crystal & space group & theory & computed band-gap energy [eV] & experiment \\
\hline
MgIBr & #11 & HSE06 & 4.59 & - \\
Pt$_{2}$ZrO$_{6}$ & #162 & HSE06 & 3.13 & - \\
Na$_{3}$AgIn$_{2}$ & #227 & r2SCAN & 0.00 & - \\
RaAg6Se4 & I4/mmm & HSE06 & 0.16 & - \\
CsKPtH$_{2}$ & #160 & HSE06 & 3.23 & - \\
NiGa$_{2}$O$_{4}$ & #160 & HSE06 & 2.84 & NiGa2O4 (alloy, Fd-3m): band gap = 3.8 eV (film, spectroscopic ellipsometry) \\
KRu(PO$_{4}$)$_{2}$ & #2 & HSE06 & 2.17 & - \\
Ag$_{2}$In$_{2}$SiSe$_{6}$ & #9 & HSE06 & 1.42 & optical gap = 1.68 eV (single crystal, 300 K) \\
CoRuAsO$_{6}$ & #163 & HSE06 & 1.88 & - \\
FeP$_{4}$ & #15 & HSE06 & 1.91 & FeP4 (monoclinic, P21/c): band gap = 0.32 eV (300 K, thermal gap, twice the resistivity activation energy, resistivity vs temperature) \\
YZn$_{3}$Sb$_{3}$ & #194 & HSE06 & 0.26 & - \\
K3CeNp2Se6 & C2/m & HSE06 & 1.66 & - \\